Crystal & Symmetry & System & Theory & Remark & Result & measured \\
\hline
low cristobalite (silicon dioxide) & - & -1.2% uniaxial strain parallel to [100] & PBE0@PBE & - & calculated minimum vertical band gap 8.206 eV & unstrained SiO2 (P42/mnm): optical gap = 8.75 eV (single crystal, 290 K, optical absorption threshold) \\
orthorhombic molybdenum hemicarbide & - & biaxially strained by +3% in the (001) plane & DFT (PBE) & - & density of states N(E) averaged over approximately E$_{F}$ ± 0.4 eV 0.621 states/eV per atom; energy difference ΔE with respect to the unstrained lattice 33.15 meV/atom; average in-plane normal stress (+ tensile, − compressive) 13.85 GPa & - \\
Zn$_{4}$Pd$_{3}$Ag & R$\bar{3}$m, No. 166 & - & DFT (LDA) & - & density of states N(E) averaged over approximately E$_{F}$ ± 0.2 eV 0.375 states/eV per atom & - \\
Mn$_{2}$Y$_{2}$S$_{7}$ & Fd$\bar{3}$m, No. 227 & moments aligned ferromagnetically & PBE+U & - & highest spin moment of any atom 3.745 μ_B & - \\
MoSeTe & - & 2D sheet, +3% in-plane biaxial strain & WC & doubtful & density of states N(E) averaged over approximately E$_{F}$ ± 0.2 eV 0.246 states/eV per atom & - \\
Al$_{2}$GaInN$_{4}$ & P$\bar{4}$2m, No. 111 & - & hybrid DFT (HSE06) & - & calculated electronic band gap 2.97 eV & - \\
Zn$_{5}$MgO$_{6}$ & P$\bar{4}$m2, No. 115 & -0.75% uniaxial strain parallel to [100] & rigid-ion Morse (force field) & - & average volume per atom 11.7 A^3/atom & - \\
Sc$_{2}$ZnO$_{4}$ & Fd$\bar{3}$m, No. 227 & - & DFT (PBE) & - & hole effective mass m$_{h}$* harmonically averaged over directions 0.968 m₀ & - \\
kochkarite (PbBi4Te7) & P-3m1 & +0.75% biaxial strain in the (0001) plane & PBE+D3(BJ) & - & energy difference ΔE with respect to the unstrained lattice 0.697 meV/atom; average in-plane normal stress (+ tensile, − compressive) 0.465 GPa & - \\
YFeO3 & R3c & - & DFT (PBE) & doubtful & hole effective mass m$_{h}$* harmonically averaged over directions 2.239 m₀ & - \\
YPb3 & Pm-3m & - & vdW-DF-cx & - & Poisson's ratio (Voigt–Reuss–Hill average) 0.398; v$_{L}$ (polycrystal) 2.614 km/s; aggregate shear-wave velocity V$_{S}$ 1.074 km/s; Debye characteristic temperature from elastic data 118.7 K & - \\
Sn$_{3}$SiO$_{8}$ & P2, No. 3 & - & DFT (PBEsol) & doubtful & hole effective mass m$_{h}$* harmonically averaged over directions 2.265 m₀ & - \\
VNbZnCdO$_{7}$ & P1, No. 1 & - & DFT (PBE) & - & calculated electronic band gap 2.86 eV & - \\
ZrSnO$_{3}$ & Pm$\bar{3}$m, No. 221 & - & DFT (LDA) & - & average volume per atom 13.8 A^3/atom & - \\
MgBa$_{2}$Ge$_{2}$O$_{7}$ & P$\bar{4}$2$_{1}$m, No. 113 & - & PBE0@PBE & - & calculated electronic band gap 6.27 eV & - \\
Nb2C & P-3m1 & at 6 GPa & DFT (PBE) & - & average volume per atom 13.8 A^3/atom & - \\
CdLiC$_{12}$ & P6/mmm, No. 191 & - & DFT (PBEsol) & - & lattice parameter a 4.284 angstrom; c-axis lattice parameter 10.65 angstrom; crystallographic density D$_{x}$ 2.584 g cm⁻³; mean distance to the closest neighbouring atom 1.659 angstrom & - \\
Ge$_{4}$Sn & I$\bar{4}$m2, No. 119 & - & DFT (r2SCAN) & without LO-TO splitting & highest phonon wavenumber at q = 0 (without LO–TO splitting) 277 cm^-1 & - \\
In2GaAs3 & Imm2 & - & PET-MAD-S 1.6 (machine-learned potential) & - & ΔE$_{f}$ -0.39 eV/atom & - \\
V3NbC4 & Cmmm & on the lattice of Ta3NbC4 & DFT (r2SCAN) & - & mean distance to the closest neighbouring atom 2.216 angstrom; average distance from the V site to its 6 nearest neighbors 2.224 angstrom & - \\
CaMnSe2 & I41/amd & - & DFT (LDA) & - & average volume per atom 21.4 A^3/atom & - \\
EuCdZnP2 & P3m1 & -3% biaxial strain in the (11-20) plane & DFT (PBEsol) & - & net magnetization 1.39 Bohr magnetons per atom & - \\
PtSnS$_{2}$Se$_{2}$ & Pm, No. 6 & +1.2% uniaxial strain parallel to [010] & PBE+D3(BJ) & - & largest S–ligand distance in the first coordination shell 2.614 angstrom; mean transverse strain ε$_{trans}$ -0.618 % & - \\
In$_{2}$BAlN$_{4}$ & I$\bar{4}$, No. 82 & - & DFT (r2SCAN) & - & calculated minimum vertical band gap 1.849 eV & - \\